Computed values

## rhombohedral Mo₃Se₃I in R3̄, point defect V(Mo)⁰, relative to the pure elements, supercell of 28 atoms
PET-OMat-S (machine-learned potential) results
formation enthalpy: 2.11 eV

## MnPdNiAu in I-4m2
r2SCAN results
remark: doubtful
density of electronic states g(E) within roughly 0.4 eV on either side of the Fermi level: 0.728 states/eV per atom
largest local spin magnetic moment μ_spin: 4.160 μB

## orthorhombic CoNiAs in Pnma, (010) face, 3.5 Å thick
v2-sregTM results
density of electronic states g(E) within roughly 0.2 eV on either side of the Fermi level: 0.894 states/eV per atom
spin polarization P close to the Fermi level: -20.34 %
largest local spin magnetic moment μ_spin: 1.455 μB

## hexagonal Ti₆CuGa₂ in P6̄2m, point defect Mg(Ti) (12-fold site), 1 out of 18
r²SCAN+SOC results
density of electronic states g(E) within roughly 0.4 eV on either side of the Fermi level: 1.003 states/eV per atom

## β1-Cu₃Al
r2SCAN results
density of electronic states g(E) within roughly 0.4 eV on either side of the Fermi level: 0.257 states/eV per atom

## tetragonal Sc₄Zr₅ in I4/mmm, (101) face, 8.1 Å thick
r²SCAN+D3(BJ)+SOC results
E_vac − E_F: 3.26 eV

## tetragonal Ir₃Ge in I4/mcm, (101) face, 4.4 Å thick
PBEsol results
surface formation energy: 2.18 J/m2

## monoclinic BeCuGaSe₃ in Cm
PBEsol results
compression modulus: 74 GPa

## orthorhombic V₄Ni₂Pd in Cmmm
r2SCAN results
ρ: 7.983 g/cc
average nearest-neighbor distance ⟨d_NN⟩: 2.362 Å
lattice parameter a: 4.719 Å
lattice constant b: 8.320 Å
lattice parameter c: 4.531 Å
Ni–neighbour distance averaged over the 12 closest atoms: 2.564 Å

## eta-AuSn4 in Ccce
PET-MAD-S 1.6 (machine-learned potential) results
volume per atom: 25.6 Å³/atom
experiment: AuSn4 (Aea2): volume = 24.84 Å³/atom (diffraction)

## orthorhombic CaIrGaSn in Cmc2₁, (110) face, 11.8 Å thick
HSE06 results
calculated band gap E_g: 0.00 eV

## trigonal zinc(II) sulfide (ZnS) in P3m1, point defect Si(S) (site 6 of 8), 1 out of 24
HSE06 results
calculated width of the largest electronic gap close to E_F: 1.093 eV
calculated energy separation between the highest filled and lowest empty states: 0.785 eV
total magnetic moment per cell: 2 μB
largest local spin magnetic moment μ_spin: 0.398 μB
experiment: undoped ZnS (sphalerite, F-43m): band gap = 3.6 eV